{"formula": "Ti3NbRu3Co", "sg": "P4mm", "xc": "PBEsol", "electronic density of states near the Fermi level (within about 0.2 eV) [states/eV per atom]": 0.547, "degree of spin polarisation around EF [%]": 17.80, "Voigt–Reuss–Hill shear modulus [GPa]": 89.41, "Young's modulus (Voigt–Reuss–Hill average) [GPa]": 236.5, "elastic tensor component C11 [GPa]": 369.5, "elastic tensor component C12 [GPa]": 127.4}
{"formula": "ScMoN2", "sg": "Pmm2", "xc": "r²SCAN", "D_calc [g/cm³]": 6.534, "avg. NN distance rNN [Å]": 2.167, "unit-cell edge length a [Å]": 2.803, "b [Å]": 2.950, "lattice constant c [Å]": 5.192, "mean bond length between the Sc site and its 6 nearest neighbours [Å]": 2.257}
{"formula": "Fe4PtPd", "sg": "F-43m", "xc": "MACE-MPA-0 (machine-learned potential)", "remark": "without LO-TO splitting", "highest phonon wavenumber at q = 0 (without LO–TO splitting) [cm^-1]": 238}
{"formula": "Li2CaGe", "sg": "Fm-3m", "xc": "HSE06", "bulk modulus K [GPa]": 40}
{"formula": "NbInF3", "sg": "Pm-3m", "xc": "SCAN", "ΔEf [eV per atom]": -1.80}
{"formula": "M-type lutetium tantalate", "case": "under biaxial strain of +0.5% in the (001) plane", "xc": "PET-OMat-S (machine-learned potential)", "E(ε) − E(0) [meV atom⁻¹]": 0.434, "average in-plane normal stress (+ tensile, − compressive) [GPa]": 1.184}
{"formula": "Mo3Pt2NiSi3", "sg": "P3m1", "xc": "r²SCAN", "D_calc [g/cm³]": 9.353, "avg. NN distance rNN [Å]": 2.447, "unit-cell edge length a [Å]": 3.957, "lattice constant c [Å]": 10.75, "mean bond length between the Pt site and its 8 nearest neighbours [Å]": 2.590}
{"formula": "Mg3YTe4", "sg": "Cmmm", "xc": "r²SCAN", "unit-cell edge length a [Å]": 8.659, "b [Å]": 12.14, "lattice constant c [Å]": 4.201, "D_calc [g/cm³]": 5.058, "avg. NN distance rNN [Å]": 2.991, "shortest Te–X distance (X in the first shell) [Å]": 2.953}
{"formula": "TiIrCoPt", "sg": "F-43m", "xc": "RPA@PBEsol", "remark": "doubtful: it includes the strain energy of another functional's geometry", "ΔEf [eV per atom]": -0.25}
{"formula": "C3H6NSb", "sg": "C2/c", "case": "pressure: 1 GPa", "xc": "HSE06+D3(BJ)", "theoretical Eg^dir [eV]": 4.331}
{"formula": "HfTi3CrC5", "sg": "R3m", "case": "-2.25% biaxial strain in the (0001) plane", "xc": "revTPSS", "theoretical bandgap [eV]": 0.00}
{"formula": "HfTi2W2N5", "sg": "R3m", "xc": "HSE06", "remark": "doubtful: it includes the strain energy of another functional's geometry", "ΔEf [eV per atom]": -0.97}
{"formula": "Mn8Cr", "sg": "I4/mmm", "case": "in the V8Cr lattice", "xc": "PBEsol", "remark": "doubtful", "net magnetization [μB per atom]": 0.17}
{"formula": "InAl5PAs5", "sg": "Pmm2", "xc": "SevenNet-l3i5+D3(BJ) (machine-learned potential)", "Voigt–Reuss–Hill shear modulus [GPa]": 30.09, "Young's modulus (Voigt–Reuss–Hill average) [GPa]": 79.01, "ν_VRH": 0.313, "Vickers hardness (empirical model) [GPa]": 4.543, "polycrystalline P-wave velocity [km/s]": 5.327, "isotropic aggregate VS [km/s]": 2.780}
{"formula": "BaCaCuZn4Ge3", "sg": "P-4m2", "xc": "HSE06", "cell volume per atom [A^3/atom]": 20.2}
{"formula": "CsMnVCl6", "sg": "P312", "xc": "PBEsol", "cell volume per atom [A^3/atom]": 29.7}
{"formula": "Zr4BN3", "sg": "Pm-3m", "case": "pressure: 4 GPa", "xc": "PBEsol", "cell volume per atom [A^3/atom]": 12.1}
{"formula": "wurtz-stannite CZGSe", "xc": "HSE06", "theoretical Eg^dir [eV]": 1.048, "measured": "Cu2ZnGeSe4 (I-4): band gap 1.38 eV (powder, diffuse reflectance)"}
{"formula": "Sc5AgS8", "sg": "F-43m", "case": "under biaxial strain of +1% in the (111) plane", "xc": "HSE06", "theoretical Eg^dir [eV]": 2.427, "E(ε) − E(0) [meV atom⁻¹]": 1.458, "average in-plane normal stress (+ tensile, − compressive) [GPa]": 1.156}
{"formula": "Au3AgIn4", "sg": "R3", "xc": "SevenNet-l3i5 (machine-learned potential)", "cell volume per atom [A^3/atom]": 22.0}
{"formula": "C8H6Se2", "sg": "P21/c", "xc": "HSE06+D3(BJ)", "theoretical bandgap [eV]": 3.16}
{"formula": "Nb3Ru6AlAg2", "sg": "Immm", "xc": "MACE-MPA-0 (machine-learned potential)", "bulk modulus K [GPa]": 220}
{"formula": "SrCo3V4O12", "sg": "Im-3", "xc": "r²SCAN", "remark": "doubtful", "electronic density of states near the Fermi level (within about 0.4 eV) [states/eV per atom]": 0.480, "degree of spin polarisation around EF [%]": 82.18}
{"formula": "AuSi4Sb2", "sg": "C2/m", "case": "under biaxial strain of -1% in the (001) plane", "xc": "PBEsol", "theoretical bandgap [eV]": 0.00}
{"formula": "InCu7O4", "sg": "C2/m", "xc": "PBEsol", "remark": "doubtful: the gap is so narrow that the bands may be inverted", "hole eff. mass (directional harmonic avg.) [m_e]": 1.362}
{"formula": "MnPt2Ni3", "sg": "Pmmm", "case": "pressure: 12 GPa", "xc": "PBEsol", "remark": "doubtful", "electronic density of states near the Fermi level (within about 0.2 eV) [states/eV per atom]": 1.530}
{"formula": "B6P5Sb", "sg": "Cm", "xc": "PET-OMAD-S (machine-learned potential)", "remark": "without LO-TO splitting", "highest phonon wavenumber at q = 0 (without LO–TO splitting) [cm^-1]": 819}
{"formula": "V2WO8", "sg": "P1", "case": "P1 order with 75% unlike pairs", "xc": "HSE06", "remark": "doubtful: it includes the strain energy of another functional's geometry", "total energy minus that of the Cm configuration in which 20% of pairs are unlike [meV atom⁻¹]": 4.417}
{"formula": "NbPt2Al5", "sg": "I4/mmm", "xc": "HSE06", "lowest q = 0 optical phonon frequency ν_opt (minus sign if imaginary) [cm^-1]": 84.92}
{"formula": "Co2Ni2Cu3", "sg": "Imm2", "case": "-1.5% strain along [001], no Poisson relaxation", "xc": "r²SCAN", "net magnetization [μB per atom]": 0.71}
{"formula": "Y4SnPTe2", "sg": "Cmmm", "case": "P2/m configuration, 62% heteroatomic pairs", "xc": "PBEsol", "theoretical bandgap [eV]": 0.00}
{"formula": "thortveitite-type magnesium pyroarsenate", "sg": "C2/m", "case": "+2% [010] uniaxial strain", "xc": "PBEsol", "theoretical Eg^dir [eV]": 3.148}